Simulation summary

Ni₁₂Mn₂P₇ (space group P6̄) was studied in DFT (r2SCAN), where its atomic volume equals 11.6 Å³ per atom.

Within hybrid DFT (HSE06), SrInI3 (space group Cmcm) is found to have a calculated lowest direct bandgap of 3.71 eV.

LaGdN6H12 (space group R3) was studied in the learned potential PET-OMATPES, at its own relaxed structure and not DFT's, where its volume after relaxation with a machine learning potential equals 10.66 Å³ per atom, its MLIP formation energy (MLIP-relaxed structures) equals -0.637 eV atom⁻¹ and its ΔE_MLIP vs. competing phases (all phases MLIP-relaxed) equals -37 meV atom⁻¹.

CeHgAsN (space group P4/nmm) was studied in DFT (r2SCAN), where its total magnetic moment per atom equals 0.00 μB per atom.

VFe₂LiO₆ (space group R3) was studied in r2SCAN+U, where its atomic volume equals 9.9 Å³ per atom.

Mn₂Se₃ (space group P6̄m2) was studied in DFT (r2SCAN), where its atomic volume equals 22.8 Å³ per atom.

Within DFT (r2SCAN), Au₂Mg (space group Cmmm) is found to have an atomic volume of 17.4 Å³ per atom.

Within r2SCAN+rVV10, EuLiCl₃ (space group Cmcm) (remark: the magnetic order is undecided) is found to have a largest local moment of 6.87 μB, a μ_0M_s of 0.76 T and an energy of the lowest non-ferromagnetic order relative to the ferromagnetic state of 1 meV per magnetic atom.

Experimentally, InSb (F-43m) has a shear modulus of 23 GPa (isotropic average) and a Young's modulus of 61.9 GPa (zincblende, isotropic polycrystal average). InSb (indium antimonide) was studied in DFT (r2SCAN), where its elastic shear modulus equals 23 GPa and its E equals 58 GPa.

Cu₂Li₄S₃ (space group Cmcm) was studied in r2SCAN+rVV10, where its atomic volume equals 16.0 Å³ per atom.

AuRbF₂ (space group I4/mcm) was studied in hybrid DFT (HSE06), where its calculated Eg equals 3.11 eV.

Within r2SCAN+rVV10, TaOF₃ (tantalum oxytrifluoride) (space group P2₁2₁2₁) is found to have a total magnetic moment per atom of 0.00 μB per atom.

Within DFT (r2SCAN), NiMg₄SiH₄ (space group Pmm2) is found to have a total magnetic moment per atom of 0.00 μB per atom.

When KYF4 (P32) is measured, the volume is 16.39 Å³/atom (293 K, diffraction). KYF₄ (potassium yttrium tetrafluoride) (space group I4₁/amd) was studied in DFT (PBE), where its atomic volume equals 15.5 Å³ per atom.

FeCsP (space group P4/nmm) was studied in DFT (r2SCAN), where its ρ equals 3.66 g/cm3, its signed distance to the hull of all other phases (positive above) equals -26 meV atom⁻¹, its crystal binding energy relative to isolated atoms equals 3.34 eV atom⁻¹ and its DOS at the Fermi level equals 0.62 per eV per atom.

Within r2SCAN+U, VMgP₂O₇ (space group C2) is found to have a total magnetic moment per atom of 0.00 μB per atom.

Within r2SCAN+U, cryolite-type TiNa₃F₆ is found to have a ΔEf of -3.31 eV atom⁻¹.

Within DFT (PBE), U₂As₃ (space group P4/nmm) is found to have a total magnetic moment per atom of 0.00 μB per atom.

Within DFT (LDA), NaC6 (space group P63/mmc) (compare: mixture) is found to have a LDA equilibrium volume of 10.19 Å³ per atom and an E_form calculated within the LDA of -0.002 eV atom⁻¹.

CsNbCl₆ (cesium hexachloroniobate(V)) (space group F4̄3m) was studied in hybrid DFT (HSE06), where its calculated lowest direct bandgap equals 3.34 eV.

Within DFT (PBE), ErPd2Sn (space group Fm-3m) (remark: 4f moments left out) is found to have a total magnetic moment per atom of 0.00 μB per atom.

Within r2SCAN+rVV10, V2MoO8 (space group P1) is found to have a ρ of 3.31 g/cm3, a signed distance to the hull of all other phases (positive above) of 63 meV atom⁻¹ and a crystal binding energy relative to isolated atoms of 5.80 eV atom⁻¹.

Experimentally, Ru2Cs3Cl9 (P63/mmc) has a volume of 28.31 Å³/atom (diffraction). Within r2SCAN+rVV10, Ru₂Cs₃Cl₉ (space group P6₃/mmc) is found to have an atomic volume of 27.6 Å³ per atom.

Within DFT (r2SCAN), IrMo₆ (space group R3̄) is found to have an atomic volume of 15.4 Å³ per atom.

Within r2SCAN+U, LiGaO₂ (lithium gallate) (space group Cmc2₁) (no spin) is found to have a ΔEf of -2.22 eV atom⁻¹.

Within DFT (r2SCAN), Mo₃FeS₄ (space group P1̄) is found to have a total magnetic moment per atom of 0.00 μB per atom.

CsPt3Tl (space group P-3m1) was studied in DFT (r2SCAN), where its ΔEf equals -0.01 eV atom⁻¹.

Within r2SCAN+U, Co₃Li₄O₈ (space group P4₁32) is found to have a total magnetic moment per atom of 0.00 μB per atom.

Within r2SCAN+rVV10, Mn₂CuNaO₆ (space group Cmcm) is found to have a ΔEf of -1.68 eV atom⁻¹.

Au₃Mn₄Y (space group P4/nmm) was studied in DFT (r2SCAN), where its ΔEf equals -0.40 eV atom⁻¹.

Within DFT (r2SCAN), CaCu2Ga (space group R-3m) is found to have an atomic volume of 18.9 Å³ per atom.

SmI2Br (space group C2/m) was studied in hybrid DFT (HSE06) (remark: 4f levels left out), where its calculated lowest direct bandgap equals 3.64 eV.